Simulation summary

| Compound | Space group | System | Functional | Remark | Calculated VBM–CBM gap [eV] | experimental value |
|---|---|---|---|---|---|---|
| Ta3CrAl2C2 | P3m1, trigonal | - | DFT (PBEsol) | - | 0.00 | - |
| Sn2PtS3Se3 | P3m1 | +1% uniaxial strain along [1-100] | TPSSh | - | 0.83 | - |
| Ni2FeTaO6 | R3, rhombohedral | - | DFT (PBEsol) | - | 0.51 | - |
| FrLiHgTe2 | I-4m2, tetragonal | - | DFT (PBEsol) | - | 0.64 | - |
| ilmenite cadmium metastannate | - | +2.4% uniaxial strain along [1-100] | M08-SO | - | 5.49 | unstrained CdSnO3 (ilmenite, R-3): band gap 3.07 eV |
| B2S2O9 | C2, monoclinic | - | HSE06+D3 | - | 9.33 | - |
| AuScTe2 | I-42d, tetragonal | - | hybrid DFT (HSE06) | - | 1.75 | - |
| KTaO3 | Pm-3m | +2.25% shear strain between [110] and [001] | hybrid DFT (HSE06) | - | 3.46 | unstrained KTaO3 (Pm-3m): band gap 3.5 eV (powder, diffuse reflectance) |
| V3ZnN2 | P6_3/mmc, hexagonal | - | TASK | - | 0.00 | - |
| TiFe5Co3 | Imm2 | - | DFT (PBEsol) | doubtful | 0.00 | - |
| ordered Al0.5Ga0.5N | P3m1, trigonal | +2.4% uniaxial strain along [11-20] | hybrid DFT (HSE06) | - | 3.64 | - |
| SrHfPb2O6 | F-43m, cubic | - | AM05 | - | 2.45 | - |
| Ta5Cr4 | I4/mmm | -3% biaxial strain in the (110) plane, other dimensions held | LAK | - | 0.00 | - |
| Cu3SbSe4 | I-42m | +2% uniaxial strain along [001], other dimensions held | hybrid DFT (HSE06) | - | 0.00 | unstrained Cu3SbSe4 (I-42m): band gap 0.31 eV (298 K) |
| YHfIr2 | P4/mmm, tetragonal | - | rev-vdW-DF2 | - | 0.00 | - |
| rhombohedral lanthanum gallium oxide | R-3c, rhombohedral | - | DD-RSH-CAM | - | 6.62 | LaGaO3 (orthorhombic perovskite, Pnma): band gap 4.4 eV |